Computed values

Task: estimate the HSE06 result for Al2SSe2 (I41md) (-3.6% uniaxial strain along [110]).
Answer: cell parameter a 6.946 angstrom, c 11.30 angstrom, theoretical density 2.980 g/cm³, mean nearest-neighbour distance 2.285 angstrom, distance from sulfur to the closest atom in its first coordination shell 2.200 angstrom and distance from sulfur to the furthest atom in its first coordination sphere 2.200 angstrom

Task: estimate the HSE06+D3 result for Al6Se5S (P3m1, trigonal).
Answer: cell parameter a 3.703 angstrom, c 24.97 angstrom, theoretical density 3.297 g/cm³, mean nearest-neighbour distance 2.417 angstrom, distance from selenium to the closest atom in its first coordination shell 2.431 angstrom and distance from selenium to the furthest atom in its first coordination sphere 2.431 angstrom

Task: estimate the r2SCAN result for Na5CuN2 (I4/mmm, tetragonal).
Answer: cell parameter a 6.710 angstrom, c 8.165 angstrom, theoretical density 1.866 g/cm³, mean nearest-neighbour distance 2.162 angstrom, distance from sodium to the closest atom in its first coordination shell 2.238 angstrom and distance from sodium to the furthest atom in its first coordination sphere 2.380 angstrom

Q: What does PBEsol give for Ru2Ir9Co (P4/mmm, tetragonal) ((001) plane strained biaxially by +1.2%)?
A: The cell parameter a is 3.840 angstrom, the c is 11.27 angstrom, the theoretical density is 19.89 g/cm³, the mean nearest-neighbour distance is 2.674 angstrom, the distance from cobalt to the closest atom in its first coordination shell is 2.669 angstrom and the distance from cobalt to the furthest atom in its first coordination sphere is 2.716 angstrom.

Task: estimate the PBEsol result for ZrMnGe (I4/mmm, tetragonal) (+1.5% [001] uniaxial strain).
Answer: cell parameter a 3.737 angstrom, c 13.75 angstrom, theoretical density 7.569 g/cm³, mean nearest-neighbour distance 2.572 angstrom, distance from zirconium to the closest atom in its first coordination shell 2.727 angstrom and distance from zirconium to the furthest atom in its first coordination sphere 2.986 angstrom

Task: estimate the r2SCAN result for ZrNb2Ti3Ge2Si (Amm2) (+2.4% biaxial strain in the (010) plane).
Answer: cell parameter a 3.747 angstrom, unit-cell parameter b 11.79 angstrom, c 7.044 angstrom, theoretical density 6.341 g/cm³, mean nearest-neighbour distance 2.632 angstrom and distance from germanium to the closest atom in its first coordination shell 2.597 angstrom

Task: estimate the PBEsol result for Mo2Ir3 (P3m1, trigonal) (external pressure of 12 GPa).
Answer: cell parameter a 2.715 angstrom, c 22.05 angstrom, theoretical density 18.13 g/cm³, mean nearest-neighbour distance 2.656 angstrom and mean Ir-site bond distance (CN = 12) 2.706 angstrom

Q: What does r2SCAN give for Al6N2P3As (P3m1, trigonal)?
A: The cell parameter a is 3.636 angstrom, the c is 17.99 angstrom, the theoretical density is 2.883 g/cm³, the mean nearest-neighbour distance is 2.133 angstrom, the distance from phosphorus to the closest atom in its first coordination shell is 2.282 angstrom and the distance from phosphorus to the furthest atom in its first coordination sphere is 2.365 angstrom.

Q: What does r2SCAN give for ordered In0.25Ga0.75P0.5As0.5 (P3m1, trigonal)?
A: The cell parameter a is 3.998 angstrom, the c is 13.21 angstrom, the theoretical density is 4.867 g/cm³ and the mean nearest-neighbour distance is 2.417 angstrom.

Task: estimate the PBEsol result for Co6Zn2CdSi3 (Cmmm, orthorhombic).
Answer: cell parameter a 3.803 angstrom, unit-cell parameter b 11.42 angstrom, c 6.254 angstrom, theoretical density 8.328 g/cm³ and mean nearest-neighbour distance 2.376 angstrom

Q: What does HSE06 give for Y3ScO6 (R-3, rhombohedral) (+3% [0001] uniaxial strain)?
A: The cell parameter a is 9.333 angstrom, the c is 11.29 angstrom, the theoretical density is 4.771 g/cm³, the mean nearest-neighbour distance is 2.160 angstrom, the distance from oxygen to the closest atom in its first coordination shell is 2.115 angstrom and the distance from oxygen to the furthest atom in its first coordination sphere is 2.363 angstrom.

Task: estimate the r2SCAN result for Pb3WO6 (Fm-3m, cubic) (external pressure of 3 GPa).
Answer: cell parameter a 8.540 angstrom, theoretical density 9.614 g/cm³ and mean nearest-neighbour distance 2.179 angstrom

Task: estimate the r2SCAN result for Pt3Ni3Ge4 (Cm, monoclinic) (external pressure of 10 GPa).
Answer: cell parameter a 11.69 angstrom, unit-cell parameter b 3.258 angstrom, c 7.256 angstrom, theoretical density 12.64 g/cm³, mean nearest-neighbour distance 2.400 angstrom and distance from platinum to the closest atom in its first coordination shell 2.413 angstrom

Q: What does rev-vdW-DF2 give for WTe2 (P-6m2, hexagonal)?
A: The cell parameter a is 3.541 angstrom, the c is 28.71 angstrom, the theoretical density is 9.353 g/cm³ and the mean nearest-neighbour distance is 2.737 angstrom.
Measurements on WTe2 (orthorhombic, Pmn21) find a density of 9.43 g/cm³ (298 K).

Task: estimate the HSE06+D3 result for C14H10N4O4 (P-1, triclinic) (external pressure of 1 GPa).
Answer: cell parameter a 3.605 angstrom, unit-cell parameter b 7.402 angstrom, c 12.09 angstrom, theoretical density 1.583 g/cm³, mean nearest-neighbour distance 1.138 angstrom and distance from nitrogen to the closest atom in its first coordination shell 1.153 angstrom
Experimentally, C14H10N4O4 (P-1) has a = 3.684, b = 7.582, c = 12.451 Å (single crystal, 298 K, single-crystal X-ray diffraction, on the paper's own axes).

Q: What does PBEsol give for Sn3Ge3S2Te4 (Pm, monoclinic)?
A: The cell parameter a is 7.393 angstrom, the unit-cell parameter b is 4.179 angstrom, the c is 10.37 angstrom, the theoretical density is 5.950 g/cm³, the mean nearest-neighbour distance is 2.738 angstrom and the ∠(a, c) of the conventional cell is 90.54 degrees.